Calculated properties

Task: estimate the r2SCAN+SOC result for tetragonal Mg$_{2}$ZrCu (I4/mmm).
Answer: density of states within about 0.2 eV of the Fermi energy 0.452 states/eV per atom

When unstrained TiO2 (anatase, I41/amd) is measured, the smallest direct gap is 3.5 eV.
Q: What does DD-RSH-CAM give for anatase (TiO$_{2}$) (+1.5% strain along [110], no Poisson relaxation)?
A: The computed minimum direct band gap is 4.779 eV.

Task: estimate the PBEsol result for tetragonal Ti$_{2}$CoNi$_{3}$Al$_{6}$ (I4mm).
Answer: ΔH$_{f}$ -0.6 eV per atom

Task: estimate the LDA result for trigonal LuHfSbO$_{6}$ (P312) (remark: doubtful: it includes the strain energy of another functional's geometry).
Answer: ΔH$_{f}$ -3.0 eV per atom

Task: estimate the PET-OMat-S (machine-learned potential) result for tetragonal MgSO$_{4}$ (I-4) (-0.5% axial strain in the [001] direction).
Answer: elastic strain energy 0.027 meV per atom and uniaxial stress (tension positive) -0.095 GPa

Task: estimate the HSE06 result for Y2TeSe3 (P-4m2).
Answer: density of states within about 0.4 eV of the Fermi energy 0.141 states/eV per atom and ΔH$_{mix}$ relative to YTe$_{2}$ (P4/nmm) and YSe$_{2}$ (P4/nmm) 7.715 meV per atom

Task: estimate the HSE06 result for cubic ScRuRhGa (F-43m).
Answer: lowest optical phonon frequency at Γ (imaginary shown as negative) 184.8 cm^-1

Task: estimate the rVV10 result for rhombohedral ordered SnCdSe$_{0.5}$Te$_{1.5}$ (R3m) (at the lattice parameters of Sn$_{2}$Ge$_{2}$SeTe$_{3}$).
Answer: density of states within about 0.2 eV of the Fermi energy 0.228 states/eV per atom

Task: estimate the HSE06 result for tetragonal ordered TaVGe$_{0.5}$Si$_{0.5}$ (P4mm) (remark: without LO-TO splitting).
Answer: top zone-centre optical mode 433 cm^-1

Q: What does HSE06+D3(BJ) give for Bi4SOSe2Cl4 (Cm, No. 8)?
A: The computed energy band gap is 2.1 eV.

Task: estimate the MACE-MPA-0 (machine-learned potential) result for tetragonal CoMn$_{3}$Ni$_{4}$ (P4/mmm) (remark: not the ground state).
Answer: elastic stiffness constant C$_{44}$ 129.0 GPa, Hill-averaged Poisson ratio 0.234, v$_{L}$ (polycrystal) 5.501 km s⁻¹, shear sound speed (polycrystalline) 3.243 km s⁻¹ and Debye temperature from elastic constants 471.7 K

Task: estimate the PBEsol result for monoclinic K$_{2}$AcSbSe$_{4}$ (P2/m) (at the lattice parameters of K$_{2}$AcSbTe$_{4}$) (remark: doubtful).
Answer: ⟨ε$_{∞}$⟩ 6.980 and n$_{avg}$ (long-wavelength limit, mean over directions) 2.642

As measured, unstrained CuO (monoclinic tenorite, C2/c) has a highest zone-centre phonon of 633.5 cm⁻¹ (powder, in situ Raman).
Task: estimate the HSE06 result for tetragonal CuO (P4$_{2}$/mmc) (at the lattice parameters of AgO) (remark: without LO-TO splitting).
Answer: top zone-centre optical mode 302 cm^-1

Q: What does PET-OMAD-S (machine-learned potential) give for cubic ordered LaSb$_{0.75}$As$_{0.25}$ (Pm-3m)?
A: The frequency of the highest optical mode at Γ in the computed cell is 117.2 cm^-1 and the ΔH$_{mix}$ relative to LaSb (Fm-3m) and LaAs (Fm-3m) is 33.10 meV per atom.

When NiS (P63/mmc) is measured, the band gap is 0.15 eV (hexagonal NiAs-type, low-temperature phase, single crystal, optical reflectivity).
Task: estimate the r2SCAN+SOC result for alpha-NiS (P63/mmc).
Answer: computed energy band gap 0.0 eV

Task: estimate the PBEsol result for arsenopyrite-type FeAsTe.
Answer: mean atomic volume 17 Å^3/atom

Q: What does r2SCAN give for tetragonal SrBaZnN$_{2}$ (I4mm) (remark: doubtful: two programs disagree under PBEsol)?
A: The electron effective mass m* is 0.76 m₀.

Q: What does PET-MAD-S 1.6 (machine-learned potential) give for tetragonal Ti$_{3}$Pd$_{5}$ (P4/mmm) ((110) biaxial strain, ε = -0.8%)?
A: The lowest optical phonon frequency at Γ (imaginary shown as negative) is 61.02 cm^-1.

Q: What does vdW-DF-cx give for tetragonal Au$_{2}$InPd$_{2}$Sb (P-4m2) (remark: doubtful: it includes the strain energy of another functional's geometry)?
A: The ΔH$_{f}$ is -0.1 eV per atom.

Q: What does r2SCAN give for orthorhombic ordered AlP$_{0.25}$As$_{0.75}$ (Amm2) (4 GPa)?
A: The distance from arsenic to the furthest atom in its first coordination sphere is 2.423 Å and the ΔV/V is -4.452 %.

In the lab, unstrained GaN (F-43m) shows a highest zone-centre phonon of 552 cm⁻¹.
Q: What does GFN1-xTB (tight binding) give for rock-salt GaN ((110) biaxial strain, ε = +1.5%) (remark: without LO-TO splitting)?
A: The top zone-centre optical mode is 102 cm^-1.

Q: What does SCAN+rVV10 give for triclinic Al$_{2}$SnSi$_{3}$O$_{11}$ (P1) (remark: doubtful: the cell and its end members may not have kept one structure)?
A: The ΔH$_{mix}$ relative to Al$_{2}$Si$_{4}$O$_{11}$ (P-1) and Al$_{2}$Sn$_{4}$O$_{11}$ (P-1) is 78.76 meV per atom.

Q: What does r2SCAN give for hexagonal CuAl$_{6}$Si$_{2}$ (P-62m)?
A: The mean atomic volume is 16 Å^3/atom.

Q: What does HSE06+BSE give for rhombohedral Y$_{6}$WO$_{12}$ (R-3) (+2.4% axial strain in the [0001] direction)?
A: The E$_{b}$^exc of the direct-exciton ground state is 1.137 eV, the excitation energy of the lowest-lying bright excitonic state is 4.126 eV and the refractive index n at 589 nm with electron-hole interaction is 2.151.